First-principles data

In experiments on Cu3SbSe4 (I-42m), the volume is 22.59 Å³/atom (diffraction).
Q: What does PBEsol give for Cu3SbSe4 (space group Pmm2)?
A: The volume is 22.3 Å³/atom.

Q: What does r2SCAN give for the (001) surface of BaSrGe3 (space group Cmcm) (8.4 Å film)?
A: The density of states within about 0.2 eV of the Fermi level is 0.381 states/eV per atom.

Task: estimate the HSE06+BSE result for GaBN2 (space group P-4m2).
Answer: refractive index at 589 nm with excitons 2.308

Task: estimate the PBEsol result for the (10-10) surface of Mg2Ir3Sb (space group P-3m1) (7.7 Å film).
Answer: density of states within about 0.2 eV of the Fermi level 0.663 states/eV per atom

Q: What does rev-vdW-DF2 give for a sheet of Hf2ZrS3Se3 (space group P31m) (3 layers) (remark: doubtful)?
A: The electron affinity is 5.27 eV.

Task: estimate the PBEsol result for Pd6Cu2Ge (space group P-62m).
Answer: density of states within about 0.2 eV of the Fermi level 0.488 states/eV per atom, shear modulus (Hill average) 49.05 GPa, Young's modulus (Hill average) 135.2 GPa, elastic constant C11 252.8 GPa, elastic constant C12 178.7 GPa and elastic constant C13 136.0 GPa

Task: estimate the r2SCAN result for Ta substituting for Mo (8-fold site) in Nb3WMo4 (space group P4/mmm) (25% Ta).
Answer: density of states within about 0.4 eV of the Fermi level 0.700 states/eV per atom

Q: What does HSE06 give for HgZn2S3 (110) (space group P21) (7.6 Å film)?
A: The surface energy is 0.30 J/m2.

Task: estimate the r2SCAN result for a neutral Cr monovacancy in Ta2CrFe3 (space group R-3m) (24-atom cell, from the pure elements).
Answer: defect formation energy 2.21 eV

Task: estimate the PBEsol result for Au at the Cu position in HfCu4Al (space group F-43m) (1 in 16).
Answer: density of states within about 0.4 eV of the Fermi level 0.444 states/eV per atom

Q: What does r2SCAN give for the (100) surface of In2Ga2AlN5 (space group C2) (11.1 Å film)?
A: The surface energy is 2.57 J/m2.

Q: What does PBEsol give for NdNi2P2 (space group I4/mmm)?
A: The volume is 14.1 Å³/atom.